{"formula": "C2H6N10O2", "sg": "P-1, #2", "case": "biaxially strained by -1% in the (001) plane", "xc": "r2SCAN+D4", "remark": "doubtful", "hole mass (harmonic mean over directions) [m_e]": 4.064}
{"formula": "IrRh6Cd", "sg": "P4/mmm, #123", "case": "using the IrRh6Zn cell parameters", "xc": "HSE06", "elastic constant C44 [GPa]": 191.4, "Poisson's ratio (Hill average)": 0.281, "longitudinal speed of sound in a polycrystal [km/s]": 6.175, "transverse speed of sound in a polycrystal [km/s]": 3.408, "elastic Debye temperature [K]": 473.9}
{"formula": "Au2InGa2", "sg": "P6_3/mmc, #194", "case": "ε_[0001] = +1%, uniaxial", "xc": "r2SCAN", "density of states within about 0.2 eV of the Fermi level [states/eV per atom]": 0.308, "energy relative to the unstrained cell [meV/atom]": 0.760, "uniaxial stress, positive in tension [GPa]": 1.268}
{"formula": "Rb2TeO4", "sg": "I4/mmm, #139", "xc": "PBEsol", "mean electron effective mass [electron masses]": 0.67}
{"formula": "Co3FeNi4", "sg": "Cm, #8", "xc": "HSE06", "net magnetic moment [μB per atom]": 1.5}
{"formula": "TaNb10", "sg": "C2/m, #12", "case": "15 GPa", "xc": "r2SCAN", "longest distance from Nb to its first shell of neighbours [Å]": 2.805, "change in volume [%]": -7.133}
{"formula": "K2ScInO4", "sg": "P-6m2, #187", "case": "biaxially strained by +1% in the (0001) plane", "xc": "r2SCAN", "volume [Å³ per atom]": 14}
{"formula": "LaHfP2", "sg": "R-3m, #166", "xc": "PET-MAD-S 1.6 (machine-learned potential)", "elastic constant C44 [GPa]": 88.70, "Poisson's ratio (Hill average)": 0.228, "longitudinal speed of sound in a polycrystal [km/s]": 5.087, "transverse speed of sound in a polycrystal [km/s]": 3.020, "elastic Debye temperature [K]": 355.4}
{"formula": "Hf2TaMoS8", "sg": "P3m1, #156", "xc": "rVV10", "elastic constant C33 [GPa]": 50.53, "elastic constant C44 [GPa]": 13.75, "Poisson's ratio (Hill average)": 0.229}
{"formula": "Cd3SbBr3", "sg": "Pm", "xc": "MACE-MPA-0+D3(BJ) (machine-learned potential)", "volume [Å³ per atom]": 35}
{"formula": "In6AlP5Sb2", "sg": "R3m, #160", "xc": "r2SCAN", "formation energy [eV per atom]": -0.3}
{"formula": "Zr9Pd11", "sg": "I4/m, #87", "case": "4 GPa", "xc": "r2SCAN", "volume [Å³ per atom]": 18}
{"formula": "VSiC2", "sg": "P3m1, #156", "case": "ε_[11-20] = +0.5%, uniaxial", "xc": "r2SCAN", "density of states within about 0.4 eV of the Fermi level [states/eV per atom]": 0.357, "energy relative to the unstrained cell [meV/atom]": 0.293, "uniaxial stress, positive in tension [GPa]": 1.682}
{"formula": "Pt3In", "sg": "I4/mmm, #139", "xc": "HSE12s", "volume [Å³ per atom]": 16, "observed": "Pt3In (Pm-3m): volume 15.86 Å³/atom (diffraction)"}
{"formula": "GdCu2", "sg": "Imma, #74", "case": "(001) in-plane biaxial strain of +3%, no out-of-plane cell relaxation", "xc": "r2SCAN", "calculated band gap [eV]": 0.0}
{"formula": "HfVPb3S10", "sg": "P3m1", "xc": "PBEsol+DMFT", "largest lasting moment of a d shell in the paramagnet [μB]": 1.512, "largest instantaneous moment of a d shell [μB]": 2.195, "mass enhancement of the quasiparticles": 2.598}
{"formula": "CaPb2Br6", "sg": "R-3m, #166", "xc": "rVV10", "lowest optical phonon at the zone centre (negative if imaginary) [cm⁻¹]": 17.00}
{"formula": "Cd3ZnS2Te2", "sg": "R3m, #160", "xc": "PBEsol", "volume [Å³ per atom]": 28}
{"formula": "La3Ag2NiGa2Sn", "sg": "Imm2, #44", "xc": "r2SCAN", "density [g/cm³]": 7.515, "mean distance to the nearest neighbour [Å]": 2.848, "lattice constant a [Å]": 8.411, "lattice constant b [Å]": 13.25, "lattice constant c [Å]": 7.528}
{"formula": "MgZrPd2", "sg": "Cmmm, #65", "case": "biaxially strained by +3% in the (100) plane", "xc": "LDA", "density of states within about 0.2 eV of the Fermi level [states/eV per atom]": 0.700}
{"formula": "Ti3Ag2Al", "sg": "P4/mmm, #123", "xc": "EAM (force field)", "shear modulus (Hill average) [GPa]": 26.44, "Young's modulus (Hill average) [GPa]": 72.31, "elastic constant C11 [GPa]": 163.6, "elastic constant C12 [GPa]": 53.62, "elastic constant C13 [GPa]": 75.72, "elastic constant C33 [GPa]": 98.51}
{"formula": "MgZn5Se6", "sg": "P3m1, #156", "xc": "PBEsol", "formation energy [eV per atom]": -0.7}
{"formula": "Hf2CAs", "sg": "P6_3/mmc, #194", "xc": "HSE06", "elastic constant C33 [GPa]": 349.1, "elastic constant C44 [GPa]": 160.9, "Poisson's ratio (Hill average)": 0.228, "longitudinal speed of sound in a polycrystal [km/s]": 5.434, "transverse speed of sound in a polycrystal [km/s]": 3.224, "elastic Debye temperature [K]": 423.5}
{"formula": "C16H4Cl4N4", "sg": "P-1", "case": "-0.5% biaxial strain in the (010) plane", "xc": "rVV10", "mean electron effective mass [electron masses]": 3.67}